First-principles data

the orthorhombic Sn2CGe (100) surface (space group Pmn21) (7.8 Å thick film) was studied in LDA, where its computed bandgap energy equals 0.28 eV.
Within MS2, monoclinic Ge2SnN4 (space group Pm) is found to have a computed bandgap energy of 1.32 eV.
Within PBEsol0, In2Ga3BAl2P8 (space group Pm) is found to have a computed bandgap energy of 2.15 eV.
the orthorhombic silver thiophosphate (100) surface (space group Pmn21) (7.5 Å thick film) was studied in PBEsol, where its computed bandgap energy equals 2.09 eV. In experiments on bulk Ag3PS4 (Pmn21), the band gap is 2.43 eV (powder, diffuse reflectance).
A slab model of the (11-20) surface of magnesium selenide (approximately 8 Å thick) was studied in PBEsol, where its computed bandgap energy equals 2.84 eV.
the wurtzite aluminum phosphide (10-10) surface (10.0 Å thick film) was studied in HSE06@PBE, where its computed bandgap energy equals 2.59 eV. As measured, bulk AlP (F-43m) has a band gap of 2.52 eV (0 K, indirect).
Within AM05, rhombohedral Au3PS3 (space group R3c) is found to have a computed bandgap energy of 1.58 eV.
Within PBE, the tetragonal ordered Zr0.2Ti0.8N (001) surface (space group I4/m) (8.7 Å thick film) is found to have a computed bandgap energy of 0.00 eV.
Within SCAN, a two-dimensional (2D) nanosheet of hexagonal NbSeTe (space group P63mc) (2-layer stack) is found to have a computed bandgap energy of 0.00 eV.
Within LDA, the orthorhombic ordered Zr0.5Ti0.5Si (100) surface (space group Pmn21) (9.3 Å thick film) is found to have a computed bandgap energy of 0.00 eV.
monoclinic YSc2Al3N6 (space group P2/m) was studied in PBEsol, where its computed bandgap energy equals 0.67 eV.
Within r2SCAN+rVV10, monoclinic NbW (space group Pm) is found to have a computed bandgap energy of 0.00 eV.
Within r2SCAN, AlBNSb (space group P-6m2) is found to have a computed bandgap energy of 0.00 eV.
Within HSE06@PBE, a two-dimensional (2D) nanosheet of CdI2-type magnesium iodide (1L) is found to have a computed bandgap energy of 4.61 eV.
Within LAK, monoclinic V4MoWO16 (space group C2) is found to have a computed bandgap energy of 1.30 eV.
Within PBE, the (001) surface of In2MoO6 (space group P42/mnm) (19.3 Å film) is found to have a computed bandgap energy of 1.07 eV.
Within PBE, the orthorhombic AuCu2Sn (100) surface (space group Ama2) (6.5 Å thick film) is found to have a computed bandgap energy of 0.00 eV.
Within r2SCAN, the orthorhombic MgAg2 (001) surface (space group Cmcm) (11.9 Å thick film) is found to have a computed bandgap energy of 0.00 eV.
The (010) surface of BaSrZn2O2S2 (space group Amm2) (3.9 Å film) was studied in HSEsol, where its computed bandgap energy equals 3.87 eV.
The (110) surface of CsNaAu2 (space group P4/mmm) (5.6 Å film) was studied in PBE, where its computed bandgap energy equals 0.38 eV.
cubic CdZnAl4O8 (space group F-43m) was studied in PBE0@PBE, where its computed bandgap energy equals 5.70 eV.
monoclinic ordered W0.8Mo0.2 (space group C2/m) was studied in r2SCAN, where its computed bandgap energy equals 0.00 eV.
Within HSE06@PBE, monoclinic HfSnGe2O8 (space group P2/m) is found to have a computed bandgap energy of 3.18 eV.
the cubic rubidium hexafluorosilicate (110) surface (space group Fm-3m) (12.2 Å thick film) was studied in PBEsol, where its computed bandgap energy equals 6.66 eV.